Crystal  Space group  System  experiment  Functional  Result
Li2(IO3)2(O2)  P1  gap: HSE06, wavelength: 589, thickness: 500  -  an independent-particle absorption spectrum (r²SCAN, shifted to HSE06's gap)  calculated blueshift of the optical absorption onset from the electronic band gap 0.05 eV; polarization anisotropy of the absorption onset 0.02 eV; linear absorption coefficient at a wavelength of 589 nm 0.00 per μm; photovoltaic efficiency limit for an absorber thickness of 500 nm 0.1 %; ν_d 27.2
SrEu2Cl6  P-3m1  gap: HSE06, wavelength: 589, thickness: 500  -  an independent-particle absorption spectrum (r²SCAN, shifted to HSE06's gap)  calculated blueshift of the optical absorption onset from the electronic band gap 0.10 eV; polarization anisotropy of the absorption onset 0.03 eV; linear absorption coefficient at a wavelength of 589 nm 0.00 per μm; photovoltaic efficiency limit for an absorber thickness of 500 nm 0.1 %; real part of the complex refractive index at 589 nm 1.73; birefringence at 589 nm 0.002
Ta3SI7  P3m1  gap: HSE06, wavelength: 808, thickness: 500  -  an independent-particle absorption spectrum (r²SCAN+rVV10, shifted to HSE06's gap)  calculated blueshift of the optical absorption onset from the electronic band gap 0.09 eV; real part of the complex refractive index at 808 nm 3.24; birefringence at 808 nm 0.572
LiAl(SO4)2  P-4  gap: HSE06, wavelength: 589, thickness: 500  -  an independent-particle absorption spectrum (r²SCAN, shifted to HSE06's gap)  calculated blueshift of the optical absorption onset from the electronic band gap 1.25 eV; polarization anisotropy of the absorption onset 0.02 eV; linear absorption coefficient at a wavelength of 589 nm 0.00 per μm; photovoltaic efficiency limit for an absorber thickness of 500 nm 0.0 %; real part of the complex refractive index at 589 nm 1.48; birefringence at 589 nm 0.010
Ba2SbBSe5  C2  gap: HSE06, wavelength: 589, thickness: 500  -  an independent-particle absorption spectrum (r²SCAN+rVV10, shifted to HSE06's gap)  calculated blueshift of the optical absorption onset from the electronic band gap 0.34 eV; polarization anisotropy of the absorption onset 0.19 eV; linear absorption coefficient at a wavelength of 589 nm 0.00 per μm; photovoltaic efficiency limit for an absorber thickness of 500 nm 10.4 %; real part of the complex refractive index at 589 nm 2.63; birefringence at 589 nm 0.358
GaRhI6  F222  gap: HSE06, wavelength: 589, thickness: 500  -  an independent-particle absorption spectrum (r²SCAN+D4, shifted to HSE06's gap)  calculated blueshift of the optical absorption onset from the electronic band gap 0.35 eV; polarization anisotropy of the absorption onset 0.12 eV; linear absorption coefficient at a wavelength of 589 nm 1.61 per μm; photovoltaic efficiency limit for an absorber thickness of 500 nm 17.4 %; real part of the complex refractive index at 589 nm 3.14; birefringence at 589 nm 0.165
KZnAs  P63/mmc  gap: HSE06, wavelength: 800, thickness: 500  -  an independent-particle absorption spectrum (r²SCAN+rVV10, shifted to HSE06's gap)  calculated blueshift of the optical absorption onset from the electronic band gap 0.02 eV; polarization anisotropy of the absorption onset 1.58 eV; linear absorption coefficient at a wavelength of 800 nm 3.85 per μm; photovoltaic efficiency limit for an absorber thickness of 500 nm 31.9 %
Li2C2O4  P-1  gap: HSE06, wavelength: 589, thickness: 500  -  an independent-particle absorption spectrum (r²SCAN, shifted to HSE06's gap)  calculated blueshift of the optical absorption onset from the electronic band gap 0.36 eV; polarization anisotropy of the absorption onset 0.06 eV; linear absorption coefficient at a wavelength of 589 nm 0.00 per μm; photovoltaic efficiency limit for an absorber thickness of 500 nm 0.0 %; real part of the complex refractive index at 589 nm 1.63; birefringence at 589 nm 0.361
InCl  Cmcm  gap: HSE06, wavelength: 450, thickness: 500  -  an independent-particle absorption spectrum (r²SCAN+rVV10, shifted to HSE06's gap)  calculated blueshift of the optical absorption onset from the electronic band gap 0.40 eV; real part of the complex refractive index at 450 nm 3.11; birefringence at 450 nm 0.492
In2TiBr6  P4/mnc  gap: HSE06, wavelength: 589, thickness: 500  -  an independent-particle absorption spectrum (r²SCAN+rVV10, shifted to HSE06's gap)  calculated blueshift of the optical absorption onset from the electronic band gap 0.35 eV; real part of the complex refractive index at 589 nm 3.40; birefringence at 589 nm 0.164
BaLa2ThO6  P-3m1  gap: HSE06, wavelength: 589, thickness: 500  -  an independent-particle absorption spectrum (r²SCAN, shifted to HSE06's gap)  calculated blueshift of the optical absorption onset from the electronic band gap 0.13 eV; polarization anisotropy of the absorption onset 0.16 eV; linear absorption coefficient at a wavelength of 589 nm 0.00 per μm; photovoltaic efficiency limit for an absorber thickness of 500 nm 0.0 %; real part of the complex refractive index at 589 nm 2.05; birefringence at 589 nm 0.007
K3Ca2Y3Se8  Pm  gap: HSE06, wavelength: 589, thickness: 500  -  an independent-particle absorption spectrum (r²SCAN+rVV10, shifted to HSE06's gap)  calculated blueshift of the optical absorption onset from the electronic band gap 0.85 eV; polarization anisotropy of the absorption onset 0.09 eV; linear absorption coefficient at a wavelength of 589 nm 0.00 per μm; photovoltaic efficiency limit for an absorber thickness of 500 nm 4.2 %; real part of the complex refractive index at 589 nm 2.41; birefringence at 589 nm 0.090
Li2WO4  Fd-3m  gap: HSE06, wavelength: 589, thickness: 500  Li2WO4 (R-3): refractive index = 1.658 (powder, at 589 nm, in the basal plane, grain immersion)  an independent-particle absorption spectrum (r²SCAN, shifted to HSE06's gap)  calculated blueshift of the optical absorption onset from the electronic band gap 0.00 eV; polarization anisotropy of the absorption onset 0.00 eV; linear absorption coefficient at a wavelength of 589 nm 0.00 per μm; photovoltaic efficiency limit for an absorber thickness of 500 nm 0.0 %; real part of the complex refractive index at 589 nm 1.96; birefringence at 589 nm 0.000
Na3PSe2S2  P21212  gap: G0W0, wavelength: 365, thickness: 500  -  an independent-particle absorption spectrum (r²SCAN, shifted to G0W0's gap)  calculated blueshift of the optical absorption onset from the electronic band gap 0.97 eV; real part of the complex refractive index at 365 nm 2.21; birefringence at 365 nm 0.030
ZrCuSiAs-type LaZnAsO  -  gap: G0W0, wavelength: 808, thickness: 500  -  an independent-particle absorption spectrum (r²SCAN, shifted to G0W0's gap)  calculated blueshift of the optical absorption onset from the electronic band gap 1.21 eV; real part of the complex refractive index at 808 nm 2.99; birefringence at 808 nm 0.205
Fr2GeH6  Fm-3m  gap: HSE06, wavelength: 589, thickness: 500  -  an independent-particle absorption spectrum (r²SCAN, shifted to HSE06's gap)  calculated blueshift of the optical absorption onset from the electronic band gap 1.72 eV; polarization anisotropy of the absorption onset 0.00 eV; linear absorption coefficient at a wavelength of 589 nm 0.00 per μm; photovoltaic efficiency limit for an absorber thickness of 500 nm 0.3 %; real part of the complex refractive index at 589 nm 1.87; birefringence at 589 nm 0.000